Computed values

Task: estimate the r²SCAN+rVV10 result for TaI4Br (P-1).
Answer: computed least direct gap 1.38 eV

Task: estimate the HSE06 result for Pb2PdBr6 (P2_1/c, No. 14).
Answer: computed least direct gap 2.71 eV

Task: estimate the HSE06 result for CaZn2N2 (P-3m1, No. 164).
Answer: computed least direct gap 1.86 eV, density 5.36 g/cm³ and energy above competing phases -52 meV/atom
Experimentally, it has a band gap of 1.9 eV (crystalline CaZn2N2, powder, 300 K, optical absorption).

Task: estimate the r²SCAN+rVV10 result for W3Te2S15 (P1, No. 1).
Answer: computed least direct gap 1.25 eV

Task: estimate the HSE06 result for CsCuCd2Se3 (P42/mmc).
Answer: computed least direct gap 0.82 eV

Task: estimate the HSE06 result for Sb2PoTe2 (R-3m, No. 166).
Answer: computed least direct gap 0.13 eV

Task: estimate the HSE06 result for Ta2O5 (Pmmn, No. 59).
Answer: computed least direct gap 4.52 eV
In experiments on Ta2O5 (Amm2), the band gap is 4.0 eV (powder, diffuse reflectance).

Q: What does PBE0 give for Li3AlF6 (Fm-3m, No. 225)?
A: The computed least direct gap is 9.64 eV, the density is 2.63 g/cm³ and the energy above competing phases is 180 meV/atom.

Task: estimate the HSEsol result for Cs2KSb3 (C2).
Answer: computed least direct gap 1.54 eV, density 4.11 g/cm³ and energy above competing phases 60 meV/atom

Task: estimate the LAK result for LiCaP (P-62m, No. 189).
Answer: computed least direct gap 2.05 eV

Task: estimate the PBE result for CuGaBr4 (I-4).
Answer: computed least direct gap 1.67 eV

Q: What does HSE06 give for Sc2S3 (Pnma)?
A: The computed least direct gap is 1.14 eV.
Experimentally, Sc2S3 (Fddd) has a band gap of 2.53 eV (powder, diffuse reflection spectroscopy).